Calculated properties

tetragonal BaMg2Ge2 in I4/mmm, #139 by r2SCAN meta-GGA -> volume 24.7 Å³/atom; vs expt.: volume 24.71 Å³/atom (diffraction)
CrB-type YGe by PET-OMAD-S (machine-learned potential) -> volume 22.0 Å³/atom
hexagonal Y3Pt2AuIn3 in P-62m, #189 by HSEsol -> volume 21.3 Å³/atom
OsTlBr6 in R-3m, +1.5% uniaxial strain along [11-20] by SevenNet-0 (machine-learned potential) -> volume 35.6 Å³/atom
Rh8Au in I4/mmm, -3% biaxial strain in the (001) plane by MACE-MPA-0 (machine-learned potential) -> volume 14.1 Å³/atom
quadruple perovskite Cs4CdBi2Cl12 by r2SCAN meta-GGA -> volume 33.1 Å³/atom
triclinic YSc2Hf3C5N in P1, #1 by r2SCAN meta-GGA -> volume 13.0 Å³/atom
monoclinic C4Cl6 in C2/m, #12, external pressure of 6 GPa by HSE06+D3 -> volume 17.4 Å³/atom